Computed values

With r²SCAN, we obtain for MgPdAs in F-43m a calculated Eg of 0.00 eV.

With r²SCAN+rVV10, we obtain for Ni2B in I4/mcm a volume per atom of 8.5 Å3/atom. Experiment gives it a volume of 8.82 Å³/atom (diffraction).